With r²SCAN, we obtain for Cd2Zn3SeTe4 (space group R3m) (external pressure of 1 GPa) a mean atomic volume of 29.3 Å3/atom.

With PBEsol, we obtain for Zr3Al3C5 (space group P63/mmc) a mean atomic volume of 12.0 Å3/atom.

With PBEsol, we obtain for Si7C3Ge4 (space group Imm2) (external pressure of 2.5 GPa) a mean atomic volume of 15.5 Å3/atom.

Calculations on Zn2TiMnO6 (space group P4/mmm) with SevenNet-l3i5 (machine-learned potential) yield a mean atomic volume of 11.0 Å3/atom.

Calculations on 3R-WS2 (-1% (10-10) biaxial strain) with SevenNet-l3i5+D3(BJ) (machine-learned potential) yield a mean atomic volume of 17.1 Å3/atom. In experiments on unstrained WS2 (R3m), the volume is 17.74 Å³/atom (diffraction).

With PET-OMAD-S (machine-learned potential), we obtain for TiMoN2 (space group P63/mmc) (+2% (0001) biaxial strain) a mean atomic volume of 9.9 Å3/atom.

With LDA, we obtain for orthorhombic CoP a mean atomic volume of 10.9 Å3/atom. Measurements on it find a volume of 11.66 Å³/atom (diffraction).

With LDA, we obtain for rock-salt ScAs (space group Fm-3m) (-2% (001) biaxial strain) a mean atomic volume of 18.5 Å3/atom. Measurements on unstrained ScAs (Fm-3m) find a volume of 20.39 Å³/atom (diffraction).

With GFN1-xTB (tight binding), we obtain for Bi2Te3 (space group R-3m) a mean atomic volume of 30.2 Å3/atom. When Bi2Te3 (R-3m) is measured, the volume is 33.95 Å³/atom (diffraction).

Calculations on ordered Na0.75Rb0.25F (space group Pm-3m) with SevenNet-0 (machine-learned potential) yield a mean atomic volume of 16.4 Å3/atom.

With PET-OMat-S (machine-learned potential), we obtain for TiSiCSn (space group Pmm2) a mean atomic volume of 17.7 Å3/atom.

Calculations on Sc6InN7 (space group C2/m) with PBE yield a mean atomic volume of 11.7 Å3/atom.

Calculations on RhCo (space group P-6m2) (+1% (11-20) biaxial strain) with MACE-MPA-0 (machine-learned potential) yield a mean atomic volume of 13.1 Å3/atom.

Calculations on cubic Rb2AgSbCl6 with CHGNet 0.3.0+D3(BJ) (machine-learned potential) yield a mean atomic volume of 29.3 Å3/atom.

With revTPSS, we obtain for HfWO5 (space group I4mm) a mean atomic volume of 19.5 Å3/atom.

Calculations on ordered Ga1.5Al0.5O3 (space group R3) (+0.8% (0001) biaxial strain) with r²SCAN yield a mean atomic volume of 9.4 Å3/atom.

With PBE, we obtain for LuNi2 Laves phase (space group Fd-3m) (-1.6% uniaxial strain along [001]) a mean atomic volume of 14.7 Å3/atom. In the lab, unstrained LuNi2 (Fd-3m) shows a volume of 14.81 Å³/atom (diffraction).

With LDA, we obtain for MoSO6 (space group Pmn21) a mean atomic volume of 12.7 Å3/atom. Experimentally, MoSO6 (C2/c) has a volume of 14.08 Å³/atom (153 K, diffraction).

With LDA, we obtain for ZrIr4Hg (space group F-43m) a mean atomic volume of 16.1 Å3/atom.

Calculations on Fe3Pt3PdNi5 (space group Pm) with EAM (force field) yield a mean atomic volume of 12.2 Å3/atom.

Calculations on TiInO3 (space group R3c) with PET-OMat-S (machine-learned potential) yield a mean atomic volume of 12.0 Å3/atom.

Calculations on β-cristobalite SiO2 (space group I-42d) (+0.5% (001) biaxial strain) with LDA yield a mean atomic volume of 14.9 Å3/atom. Experimentally, unstrained SiO2 (P3121) has a volume of 12.56 Å³/atom (diffraction).

Calculations on 2H-AuAlO2 (space group P63/mmc) with PBEsol yield a mean atomic volume of 11.1 Å3/atom.

Calculations on Al3NPAs (space group P3m1) with PBEsol yield a mean atomic volume of 17.6 Å3/atom.

Calculations on TiO2-II (space group Pbcn) with PBE yield a mean atomic volume of 10.5 Å3/atom. When TiO2 (P42/mnm) is measured, the volume is 10.39 Å³/atom (diffraction).

Calculations on ordered Sn0.5Ge0.5Te (space group C2/m) (-0.75% (100) biaxial strain) with PET-MAD-S 1.6 (machine-learned potential) yield a mean atomic volume of 29.6 Å3/atom.

Calculations on CdHgBe2Te4 (space group P3m1) with PBE yield a mean atomic volume of 29.1 Å3/atom.

Calculations on CuPbP2 (space group I-42d) with PET-OMat-S (machine-learned potential) yield a mean atomic volume of 22.8 Å3/atom.

With r²SCAN, we obtain for Zn3Bi2 (space group Pn-3m) a mean atomic volume of 27.3 Å3/atom.

With PET-OMAD-S+D3(BJ) (machine-learned potential), we obtain for SrGeMoO6 (space group P312) (-2.25% (11-20) biaxial strain) a mean atomic volume of 12.7 Å3/atom.

With PBEsol, we obtain for NaLaTi2O6 (space group P4/mmm) a mean atomic volume of 11.6 Å3/atom.

With PBE, we obtain for antiperovskite Sc3InN (space group Pm-3m) a mean atomic volume of 17.9 Å3/atom. When it is measured, the volume is 17.60 Å³/atom (diffraction).